Calculated properties

Li2O4W (space group No. 227), Ta replacing W (Ta_W), 1 in every 4 substituted / SCAN / theoretical widest gap near the Fermi level 4.735 eV / theoretical gap between filled and empty levels 0.000 eV; vs experiment: undoped Li2O4W (R-3): optical gap = 3.5 eV (indirect allowed Tauc fit, UV-Vis Kubelka-Munk Tauc plot)
O2Si (space group No. 82), (110) facet, t_film = 12.5 Å / BKS (force field) (remark: doubtful) / surface energy 2.47 J/m2; vs experiment: O2Si (phase not stated): mean surface energy = 0.287 J/m²
Al3As2P (space group No. 156) / PBE+D3 / theoretical band gap 1.39 eV
KLaTi2O6 (space group P4/mmm) / WC / theoretical widest gap near the Fermi level 1.784 eV / theoretical gap between filled and empty levels 1.784 eV
ClCuGaP (space group No. 160), (11-20) facet, t_film = 7.7 Å / r2SCAN (remark: doubtful: it includes the strain energy of another functional's geometry) / surface energy 0.53 J/m2
GaAl5P4Sb2 (space group Cm), Mg substituting for Al (site 3 of 5), 20% Mg / LDA (remark: doubtful) / net spin moment of the cell 0.000 μB / largest spin moment on one atom 0.000 μB
Al3Ga5Se8 (space group No. 156), Si replacing Al (Si_Al) (site 2 of 3), 1 in every 12 substituted / r²SCAN+D3(BJ) / lattice constant a 3.752 Å / lattice constant c 32.27 Å / mean distance from the doped site to its 4 nearest neighbours 2.416 Å / change in volume per atom -0.267 %
CdInGaSe4 (space group I-4), neutral Li interstitial, 35-atom cell, from the pure elements / PBE+rVV10L (remark: doubtful: it includes the strain energy of another functional's geometry) / formation energy -1.05 eV
bcc Fe (space group Im-3m), (110) surface, 6.0 Å film / PBE / surface energy 2.44 J/m2; vs experiment: Fe (δ, Im-3m): mean surface energy = 2.08 J/m² (polycrystal)
Mg2SSe (space group R-3m), (11-20) surface, 9.4 Å film / WC (remark: doubtful: it includes the strain energy of another functional's geometry) / surface energy 0.92 J/m2
S3Sb4Te3 (space group No. 12) / PBE+D3(BJ) / formation energy -0.21 eV/atom
Ge2S5SbSc (space group No. 156), atomically thin sheet, 1-layer-thick film / SevenNet-0 (machine-learned potential) (remark: doubtful: it includes the strain energy of another functional's geometry) / formation energy -0.63 eV/atom
C5Si4Sn (space group No. 160), As replacing C (As_C) (site 2 of 5), 1 in every 15 substituted / PBE / lattice constant a 3.242 Å / lattice constant c 40.06 Å / mean distance from the doped site to its 4 nearest neighbours 2.284 Å / change in volume per atom 4.713 %
O2Ru (space group No. 136) / PBEsol (remark: doubtful: it includes the strain energy of another functional's geometry) / formation energy -1.13 eV/atom; vs experiment: formation enthalpy = -305.1 kJ/mol (298 K, Kubaschewski thermochemical tables)
HfO8Zr3 (space group No. 25), neutral H interstitial defect (H_i), 24-atom supercell, referenced to the pure elements / RPBE (remark: doubtful: it includes the strain energy of another functional's geometry) / formation energy 2.96 eV
Al2AsGa2N2P (space group No. 3) / PBE / volume 16.0 Å³/atom